Computed values

GGA-PBEsol gives Ca3LaSe4 (space group Cmmm, orthorhombic) (-2.25% [010] uniaxial strain) a density of states within about 0.2 eV of the Fermi energy of 0.257 states/eV per atom, a strain energy of 6.101 meV per atom and a uniaxial stress (+ tensile, − compressive) of -3.371 GPa. PET-OMat-S (machine-learned potential) predicts that ordered Hf0.8Zr0.2Ni (space group P4/mmm, tetragonal) (remark: without LO-TO splitting) has an ω_max(Γ) of 175 cm⁻¹. LDA predicts that C10CdMn2O10 (space group P-1, triclinic) (remark: doubtful: it includes the strain energy of another functional's geometry) has a ΔH_f of -0.78 eV atom⁻¹. PET-MAD-S 1.6 (machine-learned potential) gives KLiCrO4 (space group I-4, tetragonal) (under biaxial strain of +2% in the (001) plane) a strain energy of 1.459 meV per atom and an average in-plane stress (σ_xx + σ_yy)/2 (tensile > 0) of 0.690 GPa. r²SCAN gives Zr5NbC5 (space group C2/m, monoclinic) a mean atomic volume of 13.8 A^3/atom. r²SCAN gives CuNi (space group Pmma, orthorhombic) (remark: doubtful) a mean magnitude of the group velocity on the Fermi surface of 2.281 10⁵ m/s. GGA-PBEsol gives Rb2Ga2PbSn (space group P4mm) (remark: doubtful) a R(589 nm) of 37.20 % and an optical constant k at λ = 589 nm of 1.779. SevenNet-l3i5 (machine-learned potential) gives Zr4C2SbS (space group P-6m2, hexagonal) a lowest optical phonon frequency at Γ (imaginary shown as negative) of 67.34 cm⁻¹. rev-vdW-DF2 predicts that ordered ZrNBr0.5I0.5 (space group Pmm2, orthorhombic) has a volumetric mass density of 5.032 g/cm^3, a mean nearest-neighbor separation of 2.386 Å, a cell parameter a of 3.681 Å, a cell parameter along the b axis of 4.116 Å, a cell parameter along the c axis of 9.088 Å and a mean bond length between the Zr site and its 4 nearest neighbours of 2.153 Å. GGA-PBEsol gives Ga5NPAs3 (space group Imm2, orthorhombic) a mean atomic volume of 19.5 A^3/atom. HSE gives Ti4Si2SnPb (space group P2/m, monoclinic) a density of states within about 0.2 eV of the Fermi energy of 0.493 states/eV per atom, a Hill-averaged shear modulus G_H of 28.04 GPa, a Hill Young's modulus E_H of 77.12 GPa, a ν_H of 0.375, a v_L (polycrystal) of 4.702 km s⁻¹ and a transverse acoustic velocity v_T in polycrystalline form of 2.101 km s⁻¹. rev-vdW-DF2 predicts that In4Al2N3Sb3 (space group P3m1) (at 0.5 GPa) has a mean atomic volume of 20.7 A^3/atom. GGA-PBEsol predicts that TiTaFeRh (space group F-43m, cubic) (remark: without LO-TO splitting) has an ω_max(Γ) of 229 cm⁻¹. Measurements on unstrained Cr2B (I4/mcm) find a volume of 9.67 Å³/atom (diffraction). MS-PBEl predicts that Cr2B (space group I4/mcm) (-2% biaxial strain in the (001) plane) has a mean atomic volume of 9.0 A^3/atom. In the lab, LaCN2Cl (P21/m) shows a = 5.33, b = 4.03, c = 7.545 Å (single crystal, 293 K, single-crystal X-ray diffraction, on the paper's own axes). GGA-PBEsol gives LaCN2Cl (space group P2_1/m, monoclinic) a cell parameter a of 5.308 Å, a cell parameter along the b axis of 3.985 Å, a cell parameter along the c axis of 7.464 Å, a volumetric mass density of 4.589 g/cm^3, a mean nearest-neighbor separation of 1.844 Å and a β (conventional cell) of 100.7 deg. PET-OMat-S (machine-learned potential) predicts that Y5As4Te (space group Immm, orthorhombic) has a ΔH_f of -1.55 eV atom⁻¹. GGA-PBEsol predicts that ScTa2In4 (space group I4/mmm) has a lowest optical phonon frequency at Γ (imaginary shown as negative) of 68.87 cm⁻¹. vdW-DF-cx predicts that ZrNb2Ti3Ge2Si (space group Amm2) has a density of states within about 0.2 eV of the Fermi energy of 0.350 states/eV per atom. r²SCAN gives NbAgSi2 (space group P4/nmm) a ΔH_f of -0.22 eV atom⁻¹. r²SCAN gives HfTe3 (space group Cmcm) a theoretical E_g of 0.00 eV. HISS gives Mo2WPt6Cu3 (space group Cmmm, orthorhombic) ((001)-plane biaxial strain: +2%, cell clamped out of plane) a density of states within about 0.4 eV of the Fermi energy of 0.375 states/eV per atom. r²SCAN predicts that scheelite-type calcium tungstate (-1.5% [001] uniaxial strain) has a strain energy of 1.258 meV per atom and a uniaxial stress (+ tensile, − compressive) of -1.795 GPa. PET-OMAD-S (machine-learned potential) gives MgCd6S3Se4 (space group R3m) (remark: without LO-TO splitting) an ω_max(Γ) of 285 cm⁻¹. r²SCAN+D3(BJ) gives Ti2SnPtSe8 (space group P2/m, monoclinic) a mean atomic volume of 23.0 A^3/atom. GGA-PBEsol gives CrPt6Tl (space group P4/mmm, tetragonal) (remark: doubtful) a MAE (positive for easy axis) of -0.017 meV per atom and a magnetocrystalline anisotropy energy density (positive for an easy axis) of -0.178 MJ/m³. SCAN gives ScAuGa (space group P-6m2, hexagonal) a density of states within about 0.2 eV of the Fermi energy of 0.495 states/eV per atom and a mean magnitude of the group velocity on the Fermi surface of 5.403 10⁵ m/s. GGA-PBEsol predicts that Na3NbO8 (space group I-42m, tetragonal) has a mean atomic volume of 12.4 A^3/atom. MACE-MPA-0 (machine-learned potential) predicts that barium rhodate (BaRhO3) (space group P6_3/mmc, hexagonal) has a ΔH_f of -1.76 eV atom⁻¹. GGA-PBEsol predicts that Mn3Co2PtNi2 (space group Fmm2, orthorhombic) (under biaxial strain of -2.4% in the (001) plane) (remark: doubtful) has a maximum distance from Pt to its first-shell neighbors of 2.568 Å and an ε_⊥ (normal to the (001) plane) of 2.228 %. MACE-MPA-0+D3(BJ) (machine-learned potential) predicts that ordered Cd0.2Zn0.8Se0.8Te0.2 (space group R3m, rhombohedral) has a mean atomic volume of 24.9 A^3/atom. LDA gives LaCo (space group P63/mmc) (-0.5% biaxial strain in the (0001) plane) a mean atomic volume of 20.6 A^3/atom. r²SCAN-L predicts that InNbS3 (space group P21/m) (+1% biaxial strain in the (100) plane) has a theoretical E_g of 0.00 eV.